Simulation summary

Q: What does MACE-MPA-0 (machine-learned potential) give for WC-type TaN ((0001) biaxial strain, ε = -2.4%)?
A: The energy relative to the unstrained cell is 32.12 meV/atom and the mean in-plane stress, positive in tension is -20.19 GPa.

Task: estimate the WC result for YSi2 (P6/mmm).
Answer: volume 18.7 Å³/atom
As measured, it has a volume of 17.71 Å³/atom (diffraction).

Task: estimate the rSCAN result for hexagonal MoWN2 (P63/mmc).
Answer: density of states within about 0.2 eV of the Fermi level 0.334 states/eV per atom

Task: estimate the SevenNet-0 (machine-learned potential) result for rhombohedral In2Pd (R3m).
Answer: volume 21.1 Å³/atom

Q: What does DFT (r2SCAN) give for orthorhombic AlGaPSb (Pmm2) ((010) biaxial strain, ε = -1%)?
A: The volume is 24.1 Å³/atom.

Task: estimate the DFT-PBE result for HfNb2V3N6 (P3m1) (+2% uniaxial strain along [11-20]).
Answer: volume 10.0 Å³/atom

Task: estimate the DFT-PBEsol result for four-layer hexagonal RuBaO3.
Answer: volume 13.3 Å³/atom
Experiment gives RuBaO3 (R-3m) a volume of 13.78 Å³/atom (diffraction).

Q: What does Stillinger-Weber (force field) give for wurtzite CdS (P63mc) (-0.8% biaxial strain in the (0001) plane)?
A: The energy relative to the unstrained cell is 1.388 meV/atom and the mean in-plane stress, positive in tension is -1.136 GPa.